Simulation summary

hybrid DFT (HSE06) run on BaCaZr2O6 (space group R32) finished: calculated band gap = 5.18 eV
DFT (r2SCAN) run on LiMn3O4 (space group Cmmm) finished: volume = 9.9 Å³/atom
r2SCAN+rVV10 run on CsAuBiAs (space group C2221) finished: bulk modulus = 23 GPa
AFQMC on cohesion (against r2SCAN) run on B3 BeTe finished: correction by AFQMC to the cohesive energy = 0.00 eV per atom
DFT (r2SCAN) run on LiRuGe (space group Pnma) finished: volume = 14.3 Å³/atom
PET-OMat, Reuss's bound at 300 K (on a structure that the potential relaxed and DFT didn't) run on FePaO4 (space group I41/amd) finished: Reuss bulk modulus at 300 K by a learned potential = 177 GPa
r2SCAN+rVV10 run on Ba2NI (space group R-3m) finished: volume = 31.3 Å³/atom
DFT (r2SCAN) run on Lu4Co4Al3 (space group Pm) finished: energy of formation = -0.18 eV/atom
hybrid DFT (HSE06) run on tetragonal double perovskite Ba2HoTaO6 (remark: 4f levels left out) finished: calculated band gap = 5.20 eV
DFT (r2SCAN) run on RaBaSiS4 (space group Pnma) finished: electronic permittivity by r2SCAN = 4.52
r2SCAN+rVV10 run on β-CuI (space group P-3m1) finished: net moment = 0.00 μB/atom
r2SCAN+U run on RbV2F6 (space group Imma) finished: largest atomic moment = 2.02 μB, magnetisation = 0.41 T, size of the spin polarisation at Fermi level = 100 %, lead of parallel spins over the best other order = 11 meV per magnetic atom
DFT-PBE run on Re3N7 (space group P-421m), treated as non-magnetic finished: density = 6.27 g/cm³, cohesive energy = 5.65 eV/atom
hybrid DFT (HSE06) run on RbClO4 (space group I41/amd) finished: calculated least direct gap = 7.64 eV
HSE06, on the structure from r2SCAN, of the electrons alone, at long wavelengths run on TlCu(CN)2 (space group P4/mmm) finished: refractive index in HSE06 = 1.833, birefringence in HSE06 = 0.273
DFT (r2SCAN) run on Au4InBi (space group F-43m) finished: shear modulus = 14 GPa, Young's modulus = 39 GPa
DFT (r2SCAN) run on Hf2FeSi2 (space group P4/mbm) finished: energy of formation = -0.70 eV/atom
DFT (r2SCAN) run on GdGaH (space group Cmcm) finished: net moment = 0.00 μB/atom
hybrid DFT (HSE06) run on MoCl3 (space group C2/m) finished: largest atomic moment = 2.05 μB, magnetisation = 0.00 T
r2SCAN+rVV10 run on Na2BeSnSe4 (space group C2) finished: energy of formation = -0.91 eV/atom
DFT-PBE run on Tl2TiO3 (space group Cmcm) finished: energy of formation = -1.83 eV/atom
DFT (r2SCAN) run on ZnMoN2 (space group R3m) finished: energy of formation = -0.43 eV/atom
DFT (r2SCAN) run on Si3ON3H (space group Cc) finished: energy of formation = -1.40 eV/atom
DFT (r2SCAN) run on Ba2CaWH6 (space group Fm-3m) finished: volume = 14.4 Å³/atom
DFT (r2SCAN) run on Hg3O2Cl2 (space group I213) finished: density = 7.12 g/cm³, cohesive energy = 1.88 eV/atom; vs experiment: Hg3O2Cl2 (black monoclinic, P21/c): density = 8.53 g/cm³
r2SCAN+rVV10 run on Ga(IO3)3 (space group P63) finished: net moment = 0.00 μB/atom
DFT (r2SCAN) run on Ba2Sr2Fe4O11 (space group P4/mmm) finished: volume = 12.6 Å³/atom
DFT (r2SCAN) run on ScRh6GeP3 (space group P-6) finished: bulk modulus = 177 GPa
r2SCAN+U+rVV10 run on KFeO2 (space group P212121) finished: largest atomic moment = 3.67 μB, magnetisation = 0.00 T, lead of parallel spins over the best other order = -307.6 meV per magnetic atom; vs experiment: KFeO2 (Pbca): ordered moment = 3.91 μB (for Fe)
r2SCAN+rVV10 run on Na2IrO4 (space group P21/c) (remark: the magnetic order is undecided) finished: net moment = 0.00 μB/atom
r2SCAN+U run on Li4Fe3O7 (space group C2/m) finished: volume = 8.7 Å³/atom
r2SCAN+rVV10 run on Rb8As2Te9 (space group P-1) finished: mass that the first step takes up as O2 = 3.2 %